compound & space group & case & lab value & theory & remark & result \\
\hline
orthorhombic FeSe$_{2}$ & - & - & formation enthalpy -108.7 kJ/mol (powder, 298.15 K, assessed thermochemical data) & SevenNet-l3i5+D3(BJ) (machine-learned potential) & - & formation energy per atom -0.48 eV/atom \\
IrCuAl$_{6}$ & P$\bar{6}$m2, No. 187 & pressure: 3 GPa & - & optB88-vdW & - & V/N 15.3 Å^3/atom \\
AgSbSe$_{2}$ & P4/mmm, No. 123 & - & - & r2SCAN meta-GGA & - & V/N 23.5 Å^3/atom \\
SrCaRu2O6 & Imm2 & +1% uniaxial strain along [100] & - & SevenNet-l3i5 (machine-learned potential) & - & energy relative to the unstrained structure 0.564 meV atom⁻¹; tension-positive uniaxial stress 1.474 GPa \\
Hg5Se2Te3 & R3m & +2% biaxial strain in the (001) plane & - & SevenNet-l3i5 (machine-learned potential) & - & V/N 35.4 Å^3/atom \\
Au4InAg & R3 & +2% biaxial strain in the (0001) plane, other dimensions held & - & AM05 & - & electronic DOS in a window of about ±0.2 eV centered on the Fermi energy 0.314 states/eV per atom \\
W & - & - & C44 152.7 GPa (single crystal, 293 K, ultrasonic), Poisson's ratio 0.28 (wire), longitudinal speed of sound 5174 m/s (bcc, 298 K), transverse speed of sound 2840 m/s, or 2.84 km/s (bcc), Debye temperature 310 K (3-layer polytype, calorimetric, Debye curve fitted where Cm = half of 3R) & PW91 & - & elastic modulus C$_{44}$ 137.2 GPa; polycrystalline Poisson's ratio ν (Hill average) 0.295; longitudinal sound speed in the polycrystalline material 5.121 km s⁻¹; transverse wave speed c$_{T}$ in a polycrystalline solid 2.759 km s⁻¹; Debye characteristic temperature from elastic data 362.1 K \\
Mg$_{3}$ZnO$_{4}$ & P4/mmm, No. 123 & pressure: 10 GPa & - & GW (G0W0@PBE) & - & theoretical min. direct gap 6.262 eV \\
Hf2ZrNbO8 & I-42m & - & - & MACE-MPA-0 (machine-learned potential) & - & formation energy per atom -3.36 eV/atom \\
C & R$\bar{3}$m, No. 166 & -0.5% [11$\bar{2}$0] uniaxial strain & unstrained C (Fd-3m): volume 5.67 Å³/atom (293 K, diffraction) & rVV10 & - & V/N 9.0 Å^3/atom \\
B$_{2}$NP & R3m, No. 160 & -2% (0001) biaxial strain & - & DFT-LDA & - & a-axis length 2.818 Å; lattice constant c 14.42 Å; mass density 3.344 g/cc; average nearest-neighbour interatomic distance 1.659 Å; shortest bond length from P to its first coordination sphere 1.818 Å; longest P–neighbour distance in the first coordination sphere 1.957 Å \\
B1 MgS & - & - & - & AM05 & - & modulus of rigidity (Hill average) 54.36 GPa; modulus of elasticity (Hill average) 132.1 GPa; elastic modulus C$_{11}$ 150.0 GPa; elastic modulus C$_{12}$ 40.65 GPa; elastic modulus C$_{44}$ 54.14 GPa \\
CaTiO2Se & Amm2 & - & - & DFT (PBE) & - & a-axis length 5.140 Å; lattice constant b 5.671 Å; lattice constant c 5.710 Å; mass density 3.969 g/cc; average nearest-neighbour interatomic distance 2.162 Å \\
MgZnO2 & P-4m2 & +1.8% shear strain between [110] and [001] & - & DFT (PBEsol) & without LO-TO splitting & highest Γ-point phonon frequency 603 cm-1 \\
YAlO$_{3}$ & R32, No. 155 & +1% (0001) biaxial strain & unstrained YAlO3 (P63/mmc): volume 12.34 Å³/atom (diffraction) & MACE-MPA-0 (machine-learned potential) & - & V/N 11.8 Å^3/atom \\
AlBNAs & P$\bar{6}$m2, No. 187 & - & - & PBE+D3(BJ) & doubtful & hole effective mass (harmonic mean over directions) 0.223 m0 \\
Mo$_{3}$WS$_{8}$ & - & two-dimensional (2D) nanosheet, +3.2% in-plane biaxial strain & - & Stillinger-Weber (force field) & - & energy relative to the unstrained structure 22.81 meV atom⁻¹; mean in-plane 2D stress (positive = tensile) 3.740 N/m \\
cubic BaTiO$_{3}$ & - & -1.5% (001) biaxial strain & - & DFT (PBEsol) & - & energy relative to the unstrained structure 6.676 meV atom⁻¹; mean in-plane stress (negative in compression) -5.695 GPa \\
Pb$_{2}$TiVS$_{6}$ & Pmm2, No. 25 & +1.6% (001) biaxial strain & - & DFT-LDA & - & longest V–neighbour distance in the first coordination sphere 2.057 Å; strain perpendicular to the (001) plane -3.867 % \\
Sr2TiRuO6 & P4/mcc & - & - & MACE-MPA-0 (machine-learned potential) & - & formation energy per atom -2.61 eV/atom \\
TaV3O8 & Pmmm & - & - & DFT-LDA & - & theoretical band gap 0.00 eV \\
PdNi$_{3}$Si$_{4}$ & Pm, No. 6 & -1% [001] uniaxial strain & - & PET-OMat-S (machine-learned potential) & - & V/N 12.8 Å^3/atom \\
PbSi3CGe3 & R3m & at 3 GPa & - & GFN1-xTB (tight binding) & - & V/N 20.5 Å^3/atom \\
GeSc2S4 & I-4m2 & - & - & MACE-MPA-0 (machine-learned potential) & - & V/N 20.9 Å^3/atom \\
InTe & - & sheet & - & DFT (PBE) & - & E$_{vac}$ − E$_{CBM}$ 4.10 eV \\
BaSeO3 & P21/m & on the lattice of SrSeO3 & - & HSEsol & - & theoretical min. direct gap 4.896 eV \\
PbTiO$_{3}$ & Amm2, No. 38 & +1.5% (001) biaxial strain & - & SevenNet-l3i5 (machine-learned potential) & - & energy relative to the unstrained structure 4.907 meV atom⁻¹; mean in-plane stress (negative in compression) 3.926 GPa \\
high quartz (SiO$_{2}$) & - & - & volume 13.23 Å³/atom (diffraction) & DFT (PBEsol) & - & V/N 14.0 Å^3/atom \\
sinoite (Si$_{2}$N$_{2}$O) & - & -1.2% (010) biaxial strain & - & DFT (PBEsol) & without LO-TO splitting & highest Γ-point phonon frequency 1076 cm-1 \\
Na$_{2}$TaNbO$_{6}$ & R3, No. 146 & - & - & SevenNet-0 (machine-learned potential) & - & wavenumber of the lowest-lying optical phonon at the Brillouin zone centre (negative if imaginary) 72.65 cm-1 \\
CdZnS$_{2}$ & Cm, No. 8 & +1.8% shear, axes [100] and [010] & - & PBE0@PBE & - & theoretical min. direct gap 3.281 eV \\
MnH2O2 & P-3m1 & on the lattice of MgH2O2 & - & r2SCAN+rVV10 & - & average nearest-neighbour interatomic distance 1.201 Å; average Mn-site bond length (6 nearest neighbors) 2.133 Å \\